Calculated properties

Ag1 Sn5 in No. 69, neutral Sn vacancy (site 2 of 3), 24-atom cell; HISS; electronic DOS in a window of about ±0.4 eV centered on the Fermi energy 0.374 states/eV per atom
C1 Hf2 Mo4 N5 in No. 5, neutral Hf vacancy, 36-atom cell; r²SCAN; electronic DOS in a window of about ±0.4 eV centered on the Fermi energy 0.326 states/eV per atom
Al9 Mo2 Ni1 in No. 1, neutral N interstitial, 36-atom cell; PBEsol; electronic DOS in a window of about ±0.4 eV centered on the Fermi energy 0.395 states/eV per atom
CoPt3 in I4/mmm; PBEsol; electronic DOS in a window of about ±0.4 eV centered on the Fermi energy 1.309 states/eV per atom; spin polarisation near the Fermi level -28.41 %; maximum local spin moment 1.932 μ_B; vs expt.: CoPt3 (Pm-3m): ordered moment = 1.64 μB (for Co, polarized neutron diffraction)
Cu1 Ge2 Mn1 Y1 in No. 119, neutral Ge vacancy, 25-atom cell; r²SCAN; electronic DOS in a window of about ±0.4 eV centered on the Fermi energy 0.391 states/eV per atom; spin polarisation near the Fermi level -21.43 %; total magnetization of the cell 20.21 μ_B; maximum local spin moment 4.056 μ_B
La2Fe2GeSi in P4mm, neutral Fe interstitial, 24-atom cell; PBEsol; electronic DOS in a window of about ±0.4 eV centered on the Fermi energy 0.918 states/eV per atom
TiMoAlN in P63mc; r2SCAN+D3(BJ)-ATM+SOC; electronic DOS in a window of about ±0.4 eV centered on the Fermi energy 0.551 states/eV per atom
N5 O2 Zr5 in No. 12; LDA; electronic DOS in a window of about ±0.4 eV centered on the Fermi energy 0.129 states/eV per atom
Sb1 Si1 Te3 in No. 8; r2SCAN+rVV10; electronic DOS in a window of about ±0.4 eV centered on the Fermi energy 0.413 states/eV per atom
Pt9AgCu2 in P4/mmm; PBEsol; electronic DOS in a window of about ±0.4 eV centered on the Fermi energy 0.852 states/eV per atom
Se2 Te4 Zr3 in No. 164, substitutional Bi on the Se site, 1 in 8; r²SCAN; electronic DOS in a window of about ±0.4 eV centered on the Fermi energy 0.263 states/eV per atom
Au1 Pt1 in No. 59; SG4; electronic DOS in a window of about ±0.4 eV centered on the Fermi energy 0.979 states/eV per atom
Hf2 Ni1 Zr1 in No. 123; AM05; electronic DOS in a window of about ±0.4 eV centered on the Fermi energy 0.968 states/eV per atom
Lu2 Pt1(010) surface in No. 62, 9.2 Å film; r²SCAN; electronic DOS in a window of about ±0.4 eV centered on the Fermi energy 0.835 states/eV per atom
Co1 Sc1 Zn1 Zr1 in No. 216, substitutional Hf on the Sc site, 1 in 8; r²SCAN; electronic DOS in a window of about ±0.4 eV centered on the Fermi energy 0.565 states/eV per atom; spin polarisation near the Fermi level 23.65 %; total magnetization of the cell 5.175 μ_B; maximum local spin moment 1.621 μ_B
Pb1 Sn1 Te2 in No. 51, neutral Sn-on-Pb antisite, 32-atom cell; PBEsol; electronic DOS in a window of about ±0.4 eV centered on the Fermi energy 0.206 states/eV per atom